Simulation summary

Q: What does DFT-r2SCAN give for VTiSi2 (space group Cmmm, no. 65) (+3% uniaxial strain along [001], other dimensions held)?
A: The mean nearest-neighbour (NN) spacing is 2.551 Å, the distance from silicon to the closest atom in its first coordination shell is 2.522 Å and the largest Si–ligand distance in the first coordination shell is 2.905 Å.

Task: estimate the r²SCAN+rVV10 result for ZrS2 (space group P-3m1, no. 164).
Answer: calculated minimum direct band gap 1.805 eV

Task: estimate the DFT-PBE result for Mg2GeSnN4 (space group Pc) (+1% biaxial strain in the (001) plane).
Answer: directionally averaged hole effective mass (harmonic mean) 0.540 m_0, strain-induced change in total energy 1.889 meV per atom and mean biaxial stress (tension positive) 2.413 GPa

Task: estimate the DFT-PBE result for HfTaNbN3 (space group I4mm, no. 107) (on the lattice of HfTaNbC3).
Answer: mean density of states in a window of roughly ±0.2 eV centred on E_F 0.363 states/eV per atom

Q: What does SCAN give for NiPt (space group R-3m, no. 166) (spins ferromagnetic)?
A: The mean density of states in a window of roughly ±0.4 eV centred on E_F is 0.964 states/eV per atom, the spin polarization P close to the Fermi level is -53.95 % and the highest spin magnetic moment among all atomic sites is 0.918 μB.
In the lab, Ni0.5Pt0.5 (alloy, Fm-3m) shows an ordered moment of 0.28 μB (for Ni, magnetic diffuse neutron scattering).

Task: estimate the DFT-PBEsol result for Mn3ZnN (space group Pm-3m) (-1% biaxial strain in the (001) plane).
Answer: magnetic moment per atom 0.76 μB per atom

Q: What does DFT-PBE give for FeNiB2 (space group Pmn21, no. 31) (+2.25% shear strain between [001] and [010])?
A: The mean nearest-neighbour (NN) spacing is 1.963 Å, the distance from boron to the closest atom in its first coordination shell is 1.841 Å and the largest B–ligand distance in the first coordination shell is 2.196 Å.

Q: What does DFT (LDA) give for Sn7GeO8 (space group Cm, no. 8)?
A: The directionally averaged hole effective mass (harmonic mean) is 0.881 m_0.

Q: What does SevenNet-l3i5 (machine-learned potential) give for V4CrN5 (space group I4/m, no. 87)?
A: The compression modulus is 281 GPa.

Q: What does DFT-PBEsol give for Pb2SnTiO6 (space group Amm2, no. 38) (-0.5% biaxial strain in the (001) plane)?
A: The strain-induced change in total energy is 0.435 meV per atom and the mean biaxial stress (tension positive) is -0.980 GPa.

Q: What does DFT-r2SCAN give for AgRh3Fe2O8 (space group R3m, no. 160)?
A: The magnetic moment per atom is 0.00 μB per atom.

Task: estimate the PET-OMAD-S (machine-learned potential) result for In2GaP2As (space group Imm2, no. 44) (remark: without LO-TO splitting).
Answer: top zone-centre optical mode 328 1/cm

Q: What does revPBE give for RbAuO2 (space group Cmcm) (+1.6% biaxial strain in the (001) plane)?
A: The mean atomic volume is 25.4 Å3/atom.
In the lab, unstrained RbAuO2 (Cmcm) shows a volume of 20.89 Å³/atom (diffraction).

Q: What does PBE+D3(BJ) give for ZrSiTe (space group P4/nmm, no. 129)?
A: The mean atomic volume is 20.5 Å3/atom.
As measured, it has a volume of 21.58 Å³/atom (diffraction).

Q: What does HSE06@PBE give for Ga4Al2P3As3 (space group P3m1, no. 156) (+1% uniaxial strain along [11-20], other dimensions held)?
A: The calculated band-gap energy is 1.50 eV.

Task: estimate the PBE+D3(BJ) result for Zr2N2ClBr (space group Pmm2, no. 25) (remark: without LO-TO splitting).
Answer: top zone-centre optical mode 645 1/cm